{"compound": "RuRhAl2", "space_group": "P4/mmm", "system": "-1% uniaxial strain along [110]", "method": "PBE", "volume [Å³/atom]": 13.5}
{"compound": "Ni2GeO4", "space_group": "Fd-3m", "system": "spins ferromagnetic", "method": "PBEsol", "volume [Å³/atom]": 9.8}
{"compound": "tetragonal barium metatitanate", "method": "PBE", "volume [Å³/atom]": 13.6, "measured": "volume = 12.86 Å³/atom (diffraction)"}
{"compound": "tetraindium tritelluride (In4Te3)", "space_group": "R-3m", "method": "PBE", "volume [Å³/atom]": 32.0, "measured": "In4Te3 (Pnnm): volume = 31.62 Å³/atom (diffraction)"}
{"compound": "cubic double perovskite Sr2MgTeO6", "method": "PET-OMAD-S (machine-learned potential)", "volume [Å³/atom]": 12.7}
{"compound": "Ag2LaLi", "space_group": "P4/mmm", "system": "[110] axis strained uniaxially by -0.8%", "method": "PW91", "volume [Å³/atom]": 23.6}
{"compound": "VMnN2", "space_group": "R-3m", "system": "[11-20] axis strained uniaxially by -3%", "method": "PBE", "volume [Å³/atom]": 8.6}
{"compound": "rutile SnO2", "space_group": "P42/mnm", "method": "PBEsol", "volume [Å³/atom]": 12.3, "measured": "volume = 11.91 Å³/atom (diffraction)"}
{"compound": "AlGaIn2Sb4", "space_group": "Cm", "method": "SevenNet-0 (machine-learned potential)", "volume [Å³/atom]": 33.3}
{"compound": "Al6Cu2Ir", "space_group": "I4/mmm", "system": "under 3 GPa", "method": "PW91", "volume [Å³/atom]": 16.2}
{"compound": "WVN2", "space_group": "Imm2", "system": "[100] axis strained uniaxially by -1%", "method": "PBEsol", "volume [Å³/atom]": 9.3}
{"compound": "orthorhombic SnTi3", "system": "[010] axis strained uniaxially by -1%", "method": "PET-OMat-S (machine-learned potential)", "volume [Å³/atom]": 18.0}
{"compound": "Ti3Ba4O10", "space_group": "Cmce", "system": "[010] axis strained uniaxially by -2.4%", "method": "MACE-MPA-0 (machine-learned potential)", "volume [Å³/atom]": 14.1}
{"compound": "SiGe", "space_group": "Pm", "system": "-2% uniaxial strain along [001]", "method": "GFN1-xTB (tight binding)", "volume [Å³/atom]": 22.9}
{"compound": "AlMoWTi", "space_group": "F-43m", "method": "PBE", "volume [Å³/atom]": 15.7}
{"compound": "VGeSi", "space_group": "Fdd2", "method": "MACE-MPA-0 (machine-learned potential)", "volume [Å³/atom]": 13.5}
{"compound": "Zr2GeSiO8", "space_group": "I-4", "system": "(001) in-plane biaxial strain of -3%", "method": "PBE", "volume [Å³/atom]": 10.1}
{"compound": "ZnSnO3", "space_group": "R3c", "method": "SevenNet-l3i5 (machine-learned potential)", "volume [Å³/atom]": 11.7}
{"compound": "ScKCs2I6", "space_group": "Fm-3m", "method": "CHGNet 0.3.0 (machine-learned potential)", "volume [Å³/atom]": 49.8}
{"compound": "MoTaHfC3", "space_group": "C2/c", "system": "[010] axis strained uniaxially by +2%", "method": "PBE", "volume [Å³/atom]": 11.4}
{"compound": "Ga5Al3N8", "space_group": "Cm", "system": "+2.4% biaxial strain in the (001) plane", "method": "MACE-MPA-0 (machine-learned potential)", "volume [Å³/atom]": 11.8}
{"compound": "Pb2GeS3", "space_group": "P-3m1", "system": "+2.4% biaxial strain in the (0001) plane", "method": "SevenNet-l3i5 (machine-learned potential)", "volume [Å³/atom]": 25.3}
{"compound": "CuPb2Tl2O6", "space_group": "I4/mmm", "method": "r2SCAN", "volume [Å³/atom]": 14.9}
{"compound": "manganese aluminium boride MAB phase", "method": "MACE-MPA-0 (machine-learned potential)", "volume [Å³/atom]": 9.0, "measured": "volume = 9.35 Å³/atom (diffraction)"}